With r²SCAN, we obtain for HfTa3C2N2 (space group P3m1) a length of lattice vector a of 3.082 Å, a lattice parameter c of 11.26 Å, a density ρ of 13.87 g/cm3 and an average nearest-neighbour interatomic distance of 2.255 Å.

With r²SCAN, we obtain for Ca2ThS4 (space group Cmmm) (-4.5% uniaxial strain along [001], other dimensions held) a lowest optical-branch frequency at the BZ center (negative for an imaginary mode) of 62.69 cm^-1, a mean electronic dielectric constant ε∞ of 4.645 and a directionally averaged long-wavelength refractive index of 2.155.

Calculations on rock-salt ZnO (space group Fm-3m) (+1% uniaxial strain along [001]) with TPSS yield a calculated VBM–CBM gap of 0.80 eV. When unstrained ZnO (P63mc) is measured, the band gap is 3.3 eV (298 K).

With MN15-L, we obtain for RuSrCs2O6 (space group Fm-3m) a calculated VBM–CBM gap of 0.63 eV.

With DFT-LDA, we obtain for C2HgN2 (space group I-42d) (at 2 GPa) a volume of 16.9 Å3/atom. When C2HgN2 (I-42d) at ambient pressure is measured, the volume is 20.90 Å³/atom (diffraction).

With DFT-LDA, we obtain for Cs2PoBrCl5 (space group I4mm) (+3% biaxial strain in the (100) plane, other dimensions held) a total energy per atom referenced to zero strain of 6.620 meV atom⁻¹ and an average in-plane stress (σxx + σyy)/2 (tensile > 0) of 1.056 GPa.

With r²SCAN, we obtain for Ga2Cu2ScY (space group P-3m1) (at 6 GPa) a volume strain εV of -5.518 %.

Calculations on WTiSi (space group P4/nmm) with optB88-vdW yield a DOS near EF (about ±0.2 eV) of 0.698 states/eV per atom.

With r²SCAN, we obtain for SnAg2SSe2 (space group Cmc21) a lowest optical-branch frequency at the BZ center (negative for an imaginary mode) of 23.84 cm^-1, a Tr(κL)/3 at 300 K of 0.451 W m⁻¹ K⁻¹ and a Tr(κL)/3 at 300 K with zero isotopic mass variance of 0.451 W m⁻¹ K⁻¹.

With r²SCAN+D3(BJ), we obtain for V2CSe2 (space group R-3m) (remark: without LO-TO splitting) a highest Γ-point phonon frequency of 614 cm^-1.

With PET-OMAD-S (machine-learned potential), we obtain for AlIn3As4 (space group P3m1) (+1.5% biaxial strain in the (0001) plane) a volume of 27.4 Å3/atom.

With PET-MAD-S 1.6 (machine-learned potential), we obtain for SnTi3 (space group Pm-3m) (+1% uniaxial strain along [111]) a total energy per atom referenced to zero strain of 0.809 meV atom⁻¹ and a uniaxial stress (tension positive) of 1.515 GPa.